{"formula": "Na2Li3AuO4", "sg": "C2/m", "xc": "r2SCAN+rVV10", "calculated smallest direct band-gap energy Eg,dir [eV]": 2.46}
{"formula": "CaTe3", "sg": "No. 229", "xc": "PBEsol", "enthalpy of formation [eV per atom]": -0.74}
{"formula": "PbHg2SeS2", "sg": "P1", "xc": "HSE06 with spin-orbit coupling", "fraction of the CBM spin texture along a single axis (HSE06) [%]": 99, "CBM spin splitting (HSE06) [meV]": 158, "HSE06+SOC band gap [eV]": 1.65, "HSE06 spin splitting at the valence band maximum [meV]": 59, "HSE06 conduction-band-edge Rashba constant [eV Å]": 1.49, "overall single-axis fraction of the CBM spin texture (HSE06) [%]": 98}
{"formula": "Rb2PtCl4", "sg": "P4/mmm", "xc": "r2SCAN+rVV10", "ρ_calc [g/cm3]": 3.87, "decomposition energy (negative if stable) [meV per atom]": 28, "cohesive energy [eV per atom]": 3.49}
{"formula": "FH3O", "sg": "No. 9", "xc": "r2SCAN+rVV10", "V/N [A^3/atom]": 8.8, "experimental value": "FH3O (Pnma): volume = 8.03 Å³/atom (diffraction)"}
{"formula": "wurtzite MgS", "sg": "P63mc", "xc": "r2SCAN", "enthalpy of formation [eV per atom]": -1.66, "experimental value": "MgS (niningerite, Fm-3m): formation enthalpy = -348 kJ/mol (298.15 K)"}
{"formula": "BC3Lu3", "sg": "No. 123", "xc": "HSE06", "calculated energy gap [eV]": 0.00}
{"formula": "Br4K2Pt", "sg": "No. 123", "xc": "HSE06", "calculated smallest direct band-gap energy Eg,dir [eV]": 2.76}
{"formula": "Hf3ZrO4Se4", "sg": "R3", "xc": "r2SCAN with independent particles and HSE06's gap, at 589 nm", "birefringence Δn at 589 nm for a photon energy below the direct gap": 0.017, "refractive index n at 589 nm (below the direct band gap)": 2.84}
{"formula": "Sr(IO3)2", "sg": "P21", "xc": "r2SCAN", "enthalpy of formation [eV per atom]": -1.09, "experimental value": "Sr(IO3)2 (P-1): formation enthalpy = -1019.2 kJ/mol (298 K)"}
{"formula": "O4SmTa", "sg": "No. 15", "xc": "the Hubbard-I limit (on PBEsol, with multiplets scaled to measurement)", "Hubbard-I f-ion valence": 3, "VB → f electron transfer energy in the Hubbard-I limit [eV]": 4.6}
{"formula": "Mg2NbN3", "sg": "Cm", "xc": "r2SCAN", "static dielectric constant": 42.6}
{"formula": "Bi2S2Te", "sg": "No. 160", "xc": "r2SCAN", "magnetic moment [Bohr magnetons per atom]": 0.00}
{"formula": "Sb4Te3", "sg": "No. 166", "xc": "r2SCAN+rVV10", "bandwidth of hyperbolic dispersion [eV]": 0.00, "CIE 1976 a,b chroma": 3, "L*": 88, "redness (a*)": 1, "b*": -2, "solar absorptance of a flat surface [%]": 32}
{"formula": "SSiTe", "sg": "No. 9", "xc": "HSE06", "calculated energy gap [eV]": 2.44}
{"formula": "Ag3ITe", "sg": "No. 25", "xc": "PBE", "magnetic moment [Bohr magnetons per atom]": 0.00}